* Au2 Th1 (P6/mmm, no. 191), at 4.5 GPa: r2SCAN+SOC volume 21.8 A^3/atom [experimental value: Au2 Th1 (P6/mmm) at ambient pressure: volume 22.06 Å³/atom (diffraction)]
* gamma-TiAl (P4/mmm, no. 123), (100) plane strained biaxially by -2.4%: GGA-PBE volume 15.8 A^3/atom
* Se4 Tl3 V1 (I-43m, no. 217), (001) plane strained biaxially by -4.5%: PET-MAD-S 1.6 (machine-learned potential) volume 28.3 A^3/atom
* Pb1 S2 Zn1 (R-3m, no. 166): GGA-PBE volume 21.6 A^3/atom
* Mo2 O8 Zr1 (C2/c, no. 15), (010) plane strained biaxially by +3%: vdW-DF-cx volume 13.3 A^3/atom [experimental value: unstrained Mo2 O8 Zr1 (C2/c): volume 13.00 Å³/atom (diffraction)]
* Pt3 Ru5 (P-6m2, no. 187): MACE-MPA-0 (machine-learned potential) volume 14.6 A^3/atom
* Pb2CrGaO5 (Ima2): PBE+U volume 14.2 A^3/atom
* B2 W0.5Mo0.5, starting from the P4/mmm structure: PET-OMat-S (machine-learned potential) volume 16.0 A^3/atom
* N2 Ta1 V1 (Pmm2, no. 25): r²SCAN volume 9.7 A^3/atom
* Ge1 O6 Si1 Zr1 (P2, no. 3): rigid-ion Morse (force field) volume 19.0 A^3/atom
* Mn1 Ni6 Pt5 (P4/mmm, no. 123): r²SCAN volume 13.0 A^3/atom
* Li1 Pb1 (Amm2, no. 38): GGA-PBEsol volume 22.9 A^3/atom [experimental value: Li1 Pb1 (R-3m): volume 22.21 Å³/atom (diffraction)]
* zinc-blende BP: r2SCAN+D3(BJ)-ATM volume 11.6 A^3/atom [experimental value: volume 11.68 Å³/atom (diffraction)]
* CuAlTe2 (I-42d): LDA volume 26.0 A^3/atom
* ordered Ge0.5Sn0.5O (P4/nmm, no. 129): rev-vdW-DF2 volume 16.2 A^3/atom
* Hf1 O9 Pb3 Zr2 (Cmmm, no. 65): SevenNet-0 (machine-learned potential) volume 14.8 A^3/atom